Simulation summary

compound & space group & system & theory & remark & result & observed \\
\hline
PdAlTe$_{4}$ & C2/m & -0.8% biaxial strain in the (001) plane & r²SCAN & - & length of lattice vector a 12.77 angstrom; unit-cell edge length b 4.041 angstrom; cell length c 6.978 angstrom; density 6.774 g/cc; average nearest-neighbor distance ⟨d$_{NN}$⟩ 2.720 angstrom; min. Te–1NN distance 2.689 angstrom & - \\
MnPd$_{5}$ & P$\bar{6}$2m & - & GGA-PBEsol & not the ground state & length of lattice vector a 4.741 angstrom; cell length c 4.461 angstrom; density 11.22 g/cc; average nearest-neighbor distance ⟨d$_{NN}$⟩ 2.731 angstrom; min. Mn–1NN distance 2.730 angstrom; first-shell Mn bond distance (max.) 2.737 angstrom & - \\
Zr$_{3}$Ti$_{3}$Te$_{4}$ & Amm2 & -1% uniaxial strain along [100] & r²SCAN+D3(BJ) & - & length of lattice vector a 5.055 angstrom; unit-cell edge length b 5.113 angstrom; cell length c 18.16 angstrom; density 6.564 g/cc; average nearest-neighbor distance ⟨d$_{NN}$⟩ 2.850 angstrom; min. Ti–1NN distance 2.813 angstrom & - \\
Sc$_{3}$AlN$_{4}$ & Cmmm & - & r²SCAN & - & length of lattice vector a 6.217 angstrom; unit-cell edge length b 8.851 angstrom; cell length c 3.117 angstrom; density 4.219 g/cc; average nearest-neighbor distance ⟨d$_{NN}$⟩ 2.178 angstrom & - \\
Hf3Si2 & P4/mbm & -2% biaxial strain in the (110) plane & r²SCAN & - & length of lattice vector a 6.979 angstrom; cell length c 3.588 angstrom; density 11.25 g/cc; average nearest-neighbor distance ⟨d$_{NN}$⟩ 2.598 angstrom; min. Hf–1NN distance 2.664 angstrom; first-shell Hf bond distance (max.) 2.792 angstrom & unstrained Hf3Si2 (U3Si2 type, P4/mbm): a = 7 Å, density 10.92 g/cm³ \\
27R-silicon carbide & - & -2% uniaxial strain along [0001] & r²SCAN & - & length of lattice vector a 3.084 angstrom; cell length c 66.64 angstrom; density 3.276 g/cc; average nearest-neighbor distance ⟨d$_{NN}$⟩ 1.865 angstrom; min. Si–1NN distance 1.862 angstrom; first-shell Si bond distance (max.) 1.881 angstrom & unstrained SiC (27R, R3m): a = 3.08, c = 68 Å, density 3.21 g/cm³ \\
Y$_{2}$S$_{3}$ (yttrium sulfide) & P$\bar{3}$m1 & - & r²SCAN+D3(BJ) & - & length of lattice vector a 4.017 angstrom; cell length c 8.985 angstrom; density 3.624 g/cc; average nearest-neighbor distance ⟨d$_{NN}$⟩ 2.675 angstrom; average distance from Y to its 6 nearest neighbors 2.768 angstrom & Y2S3 (P21/m): density 3.82 g/cm³ \\
KNaHgTe2 & I-4m2 & - & HSE & - & length of lattice vector a 4.709 angstrom; cell length c 15.31 angstrom; density 5.067 g/cc; average nearest-neighbor distance ⟨d$_{NN}$⟩ 3.152 angstrom & - \\
NbMoN & P4/nmm & - & r²SCAN & - & length of lattice vector a 3.090 angstrom; cell length c 7.800 angstrom; density 9.045 g/cc; average nearest-neighbor distance ⟨d$_{NN}$⟩ 2.168 angstrom & a = 3.095, c = 7.799 Å \\
Si$_{3}$CSn$_{2}$ & Imm2 & -0.75% biaxial strain in the (100) plane & r²SCAN & - & length of lattice vector a 3.826 angstrom; unit-cell edge length b 3.884 angstrom; cell length c 16.52 angstrom; density 4.514 g/cc; average nearest-neighbor distance ⟨d$_{NN}$⟩ 2.309 angstrom; min. C–1NN distance 2.111 angstrom & - \\
La$_{4}$NiPt$_{3}$Si$_{4}$ & C2 & at 1 GPa & r²SCAN & - & length of lattice vector a 5.994 angstrom; unit-cell edge length b 14.42 angstrom; cell length c 5.995 angstrom; density 8.412 g/cc; average nearest-neighbor distance ⟨d$_{NN}$⟩ 2.633 angstrom; min. Pt–1NN distance 2.445 angstrom & - \\
As$_{4}$Se$_{3}$Te$_{3}$ & Cm & - & r²SCAN+D3(BJ) & - & length of lattice vector a 19.67 angstrom; unit-cell edge length b 3.903 angstrom; cell length c 6.774 angstrom; density 5.915 g/cc; average nearest-neighbor distance ⟨d$_{NN}$⟩ 2.679 angstrom; lattice angle β of the conventional cell 96.95 degrees & - \\
In$_{7}$P$_{6}$Sb & R3m & - & r²SCAN & - & length of lattice vector a 4.238 angstrom; cell length c 72.92 angstrom; density 4.881 g/cc; average nearest-neighbor distance ⟨d$_{NN}$⟩ 2.573 angstrom & - \\
NaGaSTe & Cc & - & r²SCAN & - & length of lattice vector a 9.347 angstrom; unit-cell edge length b 9.798 angstrom; cell length c 6.412 angstrom; density 3.785 g/cc; average nearest-neighbor distance ⟨d$_{NN}$⟩ 2.493 angstrom; lattice angle β of the conventional cell 131.0 degrees & - \\
NaZr$_{2}$BiTe$_{2}$ & R$\bar{3}$m & - & r²SCAN & - & length of lattice vector a 4.214 angstrom; cell length c 32.91 angstrom; density 6.591 g/cc; average nearest-neighbor distance ⟨d$_{NN}$⟩ 3.001 angstrom; min. Na–1NN distance 3.215 angstrom; first-shell Na bond distance (max.) 3.215 angstrom & - \\
In$_{3}$Al$_{2}$As$_{3}$Sb$_{2}$ & R3m & - & r²SCAN & - & length of lattice vector a 4.330 angstrom; cell length c 53.22 angstrom; density 4.997 g/cc; average nearest-neighbor distance ⟨d$_{NN}$⟩ 2.606 angstrom & - \\
GaBAsSb & Pmm2 & at 1.5 GPa & r²SCAN & - & length of lattice vector a 3.783 angstrom; unit-cell edge length b 3.827 angstrom; cell length c 5.567 angstrom; density 5.711 g/cc; average nearest-neighbor distance ⟨d$_{NN}$⟩ 2.278 angstrom; min. Sb–1NN distance 2.297 angstrom & - \\
SnGe$_{2}$ & P$\bar{3}$m1 & +0.5% biaxial strain in the (0001) plane & r²SCAN & - & length of lattice vector a 4.254 angstrom; cell length c 10.36 angstrom; density 5.401 g/cc; average nearest-neighbor distance ⟨d$_{NN}$⟩ 2.516 angstrom; min. Ge–1NN distance 2.461 angstrom; first-shell Ge bond distance (max.) 2.625 angstrom & - \\
NiAs-type PtSn & - & +0.75% biaxial strain in the (0001) plane & r²SCAN & - & length of lattice vector a 4.167 angstrom; cell length c 5.455 angstrom; density 12.71 g/cc; average nearest-neighbor distance ⟨d$_{NN}$⟩ 2.746 angstrom; min. Pt–1NN distance 2.727 angstrom; first-shell Pt bond distance (max.) 2.765 angstrom & unstrained PtSn (NiAs type, P63/mmc): a = 4.1, c = 5.43 Å (composition may deviate from nominal); unstrained PtSn (niggliite, nickeline group, P63/mmc): density 13.18 g/cm³ \\
ScPO3 & R3m & - & r²SCAN & - & length of lattice vector a 5.654 angstrom; cell length c 7.690 angstrom; density 2.900 g/cc; average nearest-neighbor distance ⟨d$_{NN}$⟩ 1.720 angstrom; average distance from P to its 3 nearest neighbors 1.645 angstrom & - \\
Ta$_{4}$CuNi$_{2}$ & Cmmm & - & r²SCAN & - & length of lattice vector a 4.891 angstrom; unit-cell edge length b 8.438 angstrom; cell length c 5.000 angstrom; density 14.56 g/cc; average nearest-neighbor distance ⟨d$_{NN}$⟩ 2.552 angstrom & - \\
AgAlS$_{2}$ (silver aluminum sulfide) & Pna2$_{1}$ & at 6 GPa & r²SCAN & - & length of lattice vector a 6.339 angstrom; unit-cell edge length b 7.829 angstrom; cell length c 6.366 angstrom; density 4.183 g/cc; average nearest-neighbor distance ⟨d$_{NN}$⟩ 2.272 angstrom; min. S–1NN distance 2.210 angstrom & AgAlS2 (chalcopyrite, I-42d) at ambient pressure: density 3.94 g/cm³ \\
MoRu$_{4}$Co & R3 & - & r²SCAN & - & length of lattice vector a 4.660 angstrom; cell length c 12.74 angstrom; density 11.63 g/cc; average nearest-neighbor distance ⟨d$_{NN}$⟩ 2.601 angstrom; min. Co–1NN distance 2.595 angstrom; first-shell Co bond distance (max.) 2.692 angstrom & - \\
SrAg$_{2}$Te$_{2}$ & P$\bar{3}$m1 & - & HSE & - & length of lattice vector a 4.712 angstrom; cell length c 7.698 angstrom; density 6.265 g/cc; average nearest-neighbor distance ⟨d$_{NN}$⟩ 2.978 angstrom & - \\
Zr$_{2}$CuAs$_{4}$ & P$\bar{4}$m2 & +0.75% biaxial strain in the (001) plane & r²SCAN & - & length of lattice vector a 3.794 angstrom; cell length c 9.057 angstrom; density 6.952 g/cc; average nearest-neighbor distance ⟨d$_{NN}$⟩ 2.602 angstrom; min. Cu–1NN distance 2.387 angstrom; first-shell Cu bond distance (max.) 2.387 angstrom & - \\
MgPd$_{2}$Al & P4/mmm & - & r²SCAN & - & length of lattice vector a 3.044 angstrom; cell length c 6.478 angstrom; density 7.309 g/cc; average nearest-neighbor distance ⟨d$_{NN}$⟩ 2.653 angstrom; average distance from Pd to its 13 nearest neighbors 2.823 angstrom & - \\
CsRbLi$_{4}$AsP & Pmm2 & - & HSE & - & length of lattice vector a 4.407 angstrom; unit-cell edge length b 6.928 angstrom; cell length c 6.576 angstrom; density 2.911 g/cc; average nearest-neighbor distance ⟨d$_{NN}$⟩ 2.756 angstrom & - \\
monoclinic HfO2 & P21/c & +3% uniaxial strain along [001] & r²SCAN & - & length of lattice vector a 5.085 angstrom; unit-cell edge length b 5.097 angstrom; cell length c 5.428 angstrom; density 10.08 g/cc; average nearest-neighbor distance ⟨d$_{NN}$⟩ 2.059 angstrom; min. O–1NN distance 2.025 angstrom & HfO2 (P21/c): a = 5.116, b = 5.172, c = 5.295 Å (on the paper's own axes); unstrained HfO2 (monoclinic, baddeleyite type, P21/c): density 10.108 g/cm³ (298 K, X-ray density) \\
LiAgF$_{2}$ & R$\bar{3}$m & - & HSE & - & length of lattice vector a 3.024 angstrom; cell length c 18.71 angstrom; density 5.137 g/cc; average nearest-neighbor distance ⟨d$_{NN}$⟩ 2.047 angstrom & - \\
rutile VO2 & P42/mnm & +0.75% biaxial strain in the (110) plane & r²SCAN & - & length of lattice vector a 4.552 angstrom; cell length c 2.851 angstrom; density 4.663 g/cc; average nearest-neighbor distance ⟨d$_{NN}$⟩ 1.916 angstrom; min. O–1NN distance 1.912 angstrom; first-shell O bond distance (max.) 1.950 angstrom & unstrained VO2 (rutile, P42/mnm): a = 4.54 Å (X-ray diffraction); unstrained VO2 (tetragonal, P42/mnm): density 4.65 g/cm³ (theoretical density) \\
Ag2InBS4 & I-4 & - & HSE & - & length of lattice vector a 5.672 angstrom; cell length c 10.10 angstrom; density 4.801 g/cc; average nearest-neighbor distance ⟨d$_{NN}$⟩ 2.165 angstrom; average distance from Ag to its 4 nearest neighbors 2.582 angstrom & - \\
MgZn$_{3}$SeTe$_{3}$ & Pmm2 & - & r²SCAN & - & length of lattice vector a 4.311 angstrom; unit-cell edge length b 8.574 angstrom; cell length c 6.090 angstrom; density 5.032 g/cc; average nearest-neighbor distance ⟨d$_{NN}$⟩ 2.573 angstrom & - \\